Calculated properties

Bi2Sn8AsP3 (space group Pm) by HSEsol+SOC => theoretical Eg 0.0 eV
gold manganese fluoride (Au2MnF6) (space group C2/m) by optB86b-vdW => theoretical Eg 0.0 eV
niobium molybdenum selenide (NbMoSe4) (space group R3m) by GFN1-xTB (tight binding) => theoretical Eg 0.0 eV
tungsten titanium molybdenum sulfide (W2TiMoS8) (space group P3m1) by r²SCAN => theoretical Eg 0.0 eV
ScBiO4 (space group Cmmm), -0.5% biaxial strain in the (010) plane by GW (G0W0 from HSE06) => theoretical Eg 2.5 eV
CsPbCO3H (space group P-6m2) by r²SCAN => theoretical Eg 1.5 eV
sodium lithium zinc sulfide (NaLiZnS2) (space group P3m1), +0.75% biaxial strain in the (0001) plane by HSE06 => theoretical Eg 3.0 eV [measured: unstrained NaLiZnS2 (alloy, P-3m1): band gap = 3.41 eV (UV-Vis transmission)]
ytterbium indium oxide (YbIn2O4) (space group C2/m), on the lattice of YbFe2O4 by r²SCAN (remark: 4f levels left out) => theoretical Eg 1.4 eV